First-principles data

* orthorhombic strontium plumbate: optB86b-vdW volume 15.0 Å³ per atom [lab value: volume 14.54 Å³/atom (diffraction)]
* chromium germanium carbide MAX phase in P6$_3$/mmc, no. 194: PBEsol volume 10.8 Å³ per atom
* pyrite-type rhodium diselenide: PBE volume 18.8 Å³ per atom [lab value: volume 17.84 Å³/atom (diffraction)]
* filled skutterudite EuRu$_4$Sb$_{12}$: PBE0 volume 23.5 Å³ per atom
* gamma-Ag2WO4 in Fd-3m: rev-vdW-DF2 volume 14.7 Å³ per atom
* thallium cadmium iodide (Tl$_4$CdI$_6$) in P4/mnc, no. 128: PBE volume 40.6 Å³ per atom [lab value: volume 37.12 Å³/atom (diffraction)]
* alunite (KAl$_3$(SO$_4$)$_2$(OH)$_6$): AM05 volume 9.5 Å³ per atom [lab value: volume 9.42 Å³/atom (diffraction)]
* Re2O7 in P212121: r²SCAN volume 14.7 Å³ per atom [lab value: volume 14.38 Å³/atom (diffraction)]
* TaCl$_4$ (tantalum tetrachloride) in C2/m, no. 12: BLYP volume 74.8 Å³ per atom [lab value: volume 24.57 Å³/atom (diffraction)]
* inyoite (CaB$_3$O$_3$(OH)$_5$·4H$_2$O): HSEsol volume 8.1 Å³ per atom
* CrSb$_2$ (chromium diantimonide) in Pnnm, no. 58: MS2 volume 22.5 Å³ per atom [lab value: volume 22.59 Å³/atom (diffraction)]
* hcp cobalt: MS2 volume 10.7 Å³ per atom [lab value: volume 11.08 Å³/atom (diffraction)]
* ordered In$_{0.5}$Al$_{0.5}$P in I$\bar{4}$2d, no. 122: BEEF-vdW volume 23.5 Å³ per atom
* rhombohedral cesium germanium tribromide: r²SCAN0 volume 37.3 Å³ per atom
* Be$_2$SiO$_4$ (beryllium silicate) in R$\bar{3}$, no. 148: optB86b-vdW volume 8.9 Å³ per atom [lab value: volume 8.85 Å³/atom (diffraction)]
* Mg10Si3O14(OH)4 in Pnn2: PBEsol, at 300 K with vibrations, on the crystal relaxed again in that volume 9.1 Å³ per atom [lab value: volume 8.94 Å³/atom (diffraction)]